BLYP run on CoPtB [Ima2] finished: V/N = 11.5 Å³/atom
GGA-PBE run on ordered ZnIn₀.₅Al₁.₅O₄ [Cm], +2% uniaxial strain parallel to [100] finished: total energy per atom referenced to zero strain = 3.083 meV/atom, uniaxial tensile stress (negative in compression) = 4.784 GPa
GGA-PBEsol run on Sn3Sb2 [Pn-3m], -1% biaxial strain in the (001) plane (remark: doubtful: the k-mesh, or the interpolation on it, may be too coarse) finished: DOS within ~0.2 eV of EF = 0.326 states/eV per atom
TPSS run on Be₁₂Zr [I4/mmm] (remark: doubtful: it includes the strain energy of another functional's geometry) finished: ΔHf = -0.17 eV per atom
PBE+D3(BJ) run on Ga₂NP [Amm2] finished: V/N = 16.3 Å³/atom
GGA-PBEsol run on rock-salt YS finished: V/N = 20.3 Å³/atom; vs measured: volume 20.65 Å³/atom (diffraction)
GGA-PBEsol run on hcp Os, under uniaxial strain of +2% in the [11-20] direction, other dimensions fixed finished: average nearest-neighbor distance = 2.675 Å, distance from osmium to the closest atom in its first coordination shell = 2.675 Å, distance from osmium to the furthest atom in its first coordination sphere = 2.784 Å
LDA run on HfSiC₂ [P6₃mc] finished: calculated direct band gap = 0.962 eV
LDA run on AlB₃N₂As₂ [Pmm2], in the unit cell of AlB₃N₂P₂ (remark: doubtful: this method may have relaxed the cell to another structure than the given one) finished: DOS within ~0.2 eV of EF = 0.269 states/eV per atom
vdW-DF-C09 run on Al3B4N7 [Cm], at 2 GPa finished: calculated direct band gap = 3.200 eV
GGA-PBEsol run on CsRbTiCl6 [F-43m] finished: ρ = 3.140 g cm⁻³, average nearest-neighbor distance = 2.609 Å, unit cell dimension a = 10.04 Å, average of the 6 shortest interatomic distances from the Ti site = 2.339 Å
SevenNet-0 (machine-learned potential) run on ordered W₀.₅Mo₀.₅O₃ [P2₁], +0.75% uniaxial strain parallel to [100] finished: V/N = 14.5 Å³/atom